First-principles data

| compound | symmetry | system | method | remark | cell volume per atom [Å3/atom] | measured |
|---|---|---|---|---|---|---|
| molybdenum triboride | R-3m | - | r2SCAN+SOC | - | 9.1 | - |
| PtPd3Mn4 | I4/mmm | -3.6% uniaxial strain along [100] | HSE06 | - | 15.2 | - |
| Cu2HgGeTe2SSe | Cm | -1.2% uniaxial strain along [001] | r2SCAN | - | 24.9 | - |
| CoO6Sr3 | C2/m | - | r2SCAN | - | 13.8 | - |
| MnCo4Tl2In | Pmmm | - | SevenNet-l3i5 (machine-learned potential) | doubtful: it relaxed to a cell whose proportions differ from the given one's by over 8% | 15.7 | - |
| AlGaMgS2SeTe | P1 | -1.6% biaxial strain in the (001) plane | r2SCAN | - | 25.3 | - |
| Lu2O6ScSn3 | C2/m | - | optPBE-vdW | - | 16.6 | - |
| Mo2In3Sb | Fmm2 | - | r2SCAN | - | 21.4 | - |
| GaOPS3 | P1 | - | HSE06 | - | 21.4 | - |
| AlAsGa4N4 | I-4m2 | at 20 GPa | r2SCAN | - | 11.7 | - |
| Ag2AuRbS2 | C2/m | -1.6% biaxial strain in the (010) plane | PET-OMat-S (machine-learned potential) | - | 30.2 | - |
| AlNaSi | P63/mmc | - | vdW-DF | - | 24.5 | AlNaSi (P4/nmm): volume 21.03 Å³/atom (diffraction) |
| Ba2Sr3Pt | C2/m | - | r2SCAN | - | 50.7 | - |
| Cd2InKSe2Te2 | Fmm2 | - | r2SCAN+D3(BJ)-ATM | - | 33.1 | - |
| CsSn4Bi3 | P4/mmm | - | HSE03 | - | 37.6 | - |
| sodium oxide | P42/mnm | - | HISS | - | 16.1 | Na2O (Fm-3m): volume 14.25 Å³/atom (diffraction) |
| AlAsGa3PSb2 | Pm | - | r2SCAN+D4 | - | 24.8 | - |
| PdSe4Te | P2/m | - | PBEsol | - | 22.4 | - |
| half-Heusler HfPdSn | F-43m | - | r2SCAN | - | 21.0 | volume 20.83 Å³/atom (diffraction) |
| Si2Ta2TiZr | I4mm | - | r2SCAN | - | 17.4 | - |
| As3GaIn3Sb | P3m1 | - | r2SCAN | - | 28.7 | - |
| Au2GaSr | R-3m | - | LDA | - | 22.4 | - |
| CsRbCd2P2 | P4mm | - | PBEsol | - | 27.8 | - |
| Cu2In | Cmcm | +1% biaxial strain in the (001) plane | PBEsol | - | 14.9 | - |
| As3Ga4P | R3m | - | PET-MAD-S 1.6 (machine-learned potential) | - | 22.1 | - |
| MgSe3Sn2TeZn | Cm | - | vdW-DF2 | - | 32.1 | - |
| AgAu2Sn2 | P3m1 | - | BLYP | doubtful: it relaxed to a cell whose proportions differ from the given one's by over 8% | 25.6 | - |
| O12Sb3Sn2Ta | P1 | - | HSE06 | - | 12.8 | - |
| AlZn2 | C2/m | - | N12 | - | 15.4 | - |
| AlCa3Ga2La3Si3 | C2 | - | HSE06 | - | 26.3 | - |
| HfSn4V4Zr3 | Amm2 | - | r2SCAN | - | 19.5 | - |
| trirutile nickel tantalate | - | - | HSE06 | - | 11.3 | volume 11.33 Å³/atom (diffraction) |